Computed values

With rSCAN, we obtain for the (11-20) Pb5STe4 surface (R-3m, No. 166) (6.7 Å thick film) (remark: doubtful: it includes the strain energy of another functional's geometry) a surface energy γ of 0.48 J m⁻².

With PET-OMat-S (machine-learned potential), we obtain for a Va_{Cd}^{0} center in Pb4Cd2Se5Te (P-3m1, No. 164) (36-atom host supercell, chemical potentials taken from the elemental phases) a defect formation energy of 1.30 eV.

With HISS, we obtain for the (11-20) YCuP surface (P-6m2, No. 187) (9.7 Å thick film) (remark: doubtful: it includes the strain energy of another functional's geometry) a surface energy γ of 1.56 J m⁻².

Calculations on a Ni_{P}^{0} center (9-fold site) in ScNi6P4 (P-6m2, No. 187) (supercell size: 33 atoms) with DFT-LDA yield a density of states within about 0.4 eV of the Fermi energy of 0.671 states/eV per atom, a spin polarisation near the Fermi level of -6.69 %, a total magnetization of the cell of 0.339 μ_B and a maximum local spin moment of 0.241 μ_B.

With mBEEF, we obtain for LaAgSeTe (R-3m, No. 166) (remark: doubtful: it includes the strain energy of another functional's geometry) an E_f of -1.35 eV per atom.

With r2SCAN meta-GGA, we obtain for a neutral C interstitial in Ca6Zn5Sn (Immm) (24-atom cell) a density of states within about 0.4 eV of the Fermi energy of 0.464 states/eV per atom.

With DFT (PBEsol), we obtain for the (11-20) Mn2IrN surface (P-6m2, No. 187) (6.6 Å thick film) (remark: doubtful) a calculated energy band gap of 0.00 eV.

Calculations on Ga substituting for Zn in Sc3Cu2Zn3 (P-62m) (1 in 9) with MACE-MPA-0 (machine-learned potential) yield a substitutional energy of -0.51 eV.

With DFT (PBEsol), we obtain for Mg2CrCo3S8 (R-3m, No. 166) (remark: not the ground state) a maximum local spin moment of 2.625 μ_B.

Calculations on CsKI2O6 (Pm, No. 6) with r2SCAN meta-GGA yield a hole effective mass m_h* harmonically averaged over directions of 0.790 m_e, a modulus of rigidity (Hill average) of 13.83 GPa, a VRH Young's modulus of 35.09 GPa, a Voigt-Reuss-Hill Poisson ratio ν_VRH of 0.268, a longitudinal sound velocity v_l (polycrystalline) of 3.101 km/s and a S-wave velocity of the polycrystalline material of 1.745 km/s.

With r2SCAN meta-GGA, we obtain for a Va_{Al}^{0} center in ScGa3Al2N6 (P-4m2, No. 115) (supercell size: 48 atoms) an average outward movement of the atoms coordinating the defect site of 0.522 angstrom and a largest atomic shift in the host crystal of 0.824 angstrom.

Calculations on the (10-11) Pt2PdGe4 surface (R-3m, No. 166) (10.2 Å thick film) with DFT (PBEsol) yield a calculated energy band gap of 0.00 eV.

With DFT (PBEsol), we obtain for the (001) BaIr4Si4 surface (I4/m, No. 87) (4.1 Å thick film) (remark: doubtful) a density of states within about 0.2 eV of the Fermi energy of 0.665 states/eV per atom.

With optB86b-vdW, we obtain for a Va_{Nb}^{0} center in CaB2NbO6 (R-3, No. 148) (40-atom host supercell, chemical potentials taken from the elemental phases) (remark: doubtful: it includes the strain energy of another functional's geometry) a defect formation energy of 5.44 eV.

Measurements on MgZn2O3 (alloy, P63mc) find a band gap of 3.99 eV (film, optical transmission). With PBE0, we obtain for a neutral Mg-on-Zn antisite (site 4 of 4) in MgZn2O3 (Amm2) (24-atom cell) a calculated widest band gap in the vicinity of the Fermi level of 3.902 eV and a calculated gap between the highest occupied and lowest unoccupied levels of 3.902 eV.

Calculations on Zr2IrPtCu2Al2 (P-4m2) with r²SCAN+rVV10 yield a calculated energy band gap of 0.00 eV.

With MS-PBEl, we obtain for a H_{i}^{0} center in PtNi6Ge (P-6m2, No. 187) (supercell size: 24 atoms) (remark: doubtful) a total magnetization of the cell of 9.211 μ_B.

With r2SCAN meta-GGA, we obtain for a Va_{Ge}^{0} center (site 2 of 12) in Ge6C (R3m, No. 160) (supercell size: 42 atoms) an average outward movement of the atoms coordinating the defect site of -0.459 angstrom and a largest atomic shift in the host crystal of 0.473 angstrom.

With DFT (PBEsol), we obtain for a Ta_{Rh} center in L12 NbRh3 (8.33% Ta substitution) a lattice parameter a of 3.875 angstrom, an average bond length at the dopant site (12 nearest neighbors) of 2.767 angstrom and a volume change per atom of 2.344 %.

With HSE03, we obtain for the (010) RbNa4I5 surface (C2/m, No. 12) (4.6 Å thick film) a calculated E_g (direct) of 4.269 eV.

With DFT (PBEsol), we obtain for the (010) surface of HfTa2C2 (Immm) (8.6 Å film) a surface energy γ of 2.44 J m⁻².

With r2SCAN meta-GGA, we obtain for the (11-20) tristrontium dibismuthide surface (P-3m1, No. 164) (11.2 Å thick film) an ionization potential of 3.38 eV.

With r2SCAN meta-GGA, we obtain for the (11-20) CaCoNi2Ga4 surface (R-3m, No. 166) (4.0 Å thick film) a mean NN distance of 2.464 angstrom, a film thickness measured between the outermost atomic centers of 2.411 angstrom and a shortest interatomic contact of 2.369 angstrom.

Calculations on the (11-20) LaPtPdIn surface (P-6m2, No. 187) (11.5 Å thick film) with HSE03 yield a work function Φ of 3.50 eV.